Simulation summary

We ran DFT (r2SCAN) on Ti2CaBaO6 (space group Amm2, no. 38) and found that its total (electronic + ionic) dielectric constant is 31.7. When benitoite-type TlGe3TaO9 is calculated with DFT (r2SCAN), the total (electronic + ionic) dielectric constant is 13.1. We ran DFT (r2SCAN) on WAg3O3F3 (space group R3, no. 146) and found that its total (electronic + ionic) dielectric constant is 16.0. We ran r2SCAN and r2SCAN+rVV10 on MgRbCl3 (space group P63/mmc, no. 194) and found that its total (electronic + ionic) dielectric constant is 7.6. When beta-CrHgO4 is calculated with DFT (r2SCAN), the total (electronic + ionic) dielectric constant is 10.4. We ran r2SCAN and HSE06 on AlCdGd3S7 (space group P63, no. 173) and found that its total (electronic + ionic) dielectric constant is 16.7. When InPSe3S (space group P1, no. 1) is calculated with r2SCAN and r2SCAN+rVV10, the total (electronic + ionic) dielectric constant is 9.6. When PaK2F7 (space group C2/c, no. 15) is calculated with DFT (r2SCAN), the total (electronic + ionic) dielectric constant is 11.3. We ran r2SCAN+U and HSE06 on NiYF5 (space group C2/c, no. 15) and found that its total (electronic + ionic) dielectric constant is 6.4. When NaMnGe2O6 (space group C2/c) is calculated with r2SCAN+U and HSE06, the total (electronic + ionic) dielectric constant is 9.0. We ran DFT (r2SCAN) on Sn2CaO4 (space group Imma, no. 74) and found that its total (electronic + ionic) dielectric constant is 14.6. We ran DFT (r2SCAN) on Al2O3 (space group C2/m) and found that its total (electronic + ionic) dielectric constant is 7.5. Experiment gives Al2O3 (phase not stated) a static permittivity of 10 (approximate). We ran r2SCAN and r2SCAN+rVV10 on CdMgGe2As4 (space group I-4, no. 82) and found that its total (electronic + ionic) dielectric constant is 13.8. When AgAlP2S6 (space group Fdd2) is calculated with DFT (r2SCAN), the total (electronic + ionic) dielectric constant is 9.7. When CaBa2B6O12 (space group R-3c, no. 167) is calculated with DFT (r2SCAN), the total (electronic + ionic) dielectric constant is 7.0. When SrAl2Si2O8 (space group P-3c1) is calculated with DFT (r2SCAN), the total (electronic + ionic) dielectric constant is 6.3. We ran r2SCAN and r2SCAN+rVV10 on SnSb2Te4 (space group R-3m, no. 166) and found that its total (electronic + ionic) dielectric constant is 285.0. When cotunnite-type SrH2 is calculated with DFT (r2SCAN), the total (electronic + ionic) dielectric constant is 10.0. We ran DFT (r2SCAN) on β-NaFeO2-type GaLiS2 and found that its total (electronic + ionic) dielectric constant is 7.3. When Y2SrTe4 (space group P2/m, no. 10) is calculated with r2SCAN and r2SCAN+rVV10, the total (electronic + ionic) dielectric constant is 13.5. When SnTiO3 (space group P21/m, no. 11) is calculated with r2SCAN and r2SCAN+rVV10, the total (electronic + ionic) dielectric constant is 24.6. We ran DFT (r2SCAN) on NaBN2H6 (space group P21/c, no. 14) and found that its total (electronic + ionic) dielectric constant is 4.4. When In2TeS2 (space group I41md) is calculated with r2SCAN and r2SCAN+rVV10, the total (electronic + ionic) dielectric constant is 8.3. We ran r2SCAN and PBEsol+U on MnCa2As2 (space group Cmc21, no. 36) and found that its total (electronic + ionic) dielectric constant is 15.9. We ran r2SCAN and HSE06 on Sr2EuSbO6 (space group P21/c) and found that its total (electronic + ionic) dielectric constant is 16.7. Experimentally, Sr2EuSbO6 (tetragonal) has a static permittivity of 10.8 (at 1 MHz). When Ba4AgF10 (space group R-3m) is calculated with PBEsol+U, the total (electronic + ionic) dielectric constant is 13.3. We ran DFT (r2SCAN) on Bi2RuNiZr2 (space group I-42d, no. 122) and found that its total (electronic + ionic) dielectric constant is 27.8. When Al2Zn2S5 (space group P21, no. 4) is calculated with DFT (r2SCAN), the total (electronic + ionic) dielectric constant is 7.6. We ran r2SCAN+U and HSE06 on Fe2SrBa2O6 (space group I4/mmm, no. 139) and found that its total (electronic + ionic) dielectric constant is 17.5. When triple perovskite Nb2CoBa3O9 is calculated with r2SCAN+U and HSE06, the total (electronic + ionic) dielectric constant is 38.4. As measured, it has a static permittivity of 32 (polycrystal, microwave permittivity). When InZn3AgS5 (space group P1, no. 1) is calculated with DFT (r2SCAN), the total (electronic + ionic) dielectric constant is 8.9. When hexagonal NiTlF3 is calculated with r2SCAN+U and HSE06, the total (electronic + ionic) dielectric constant is 14.6.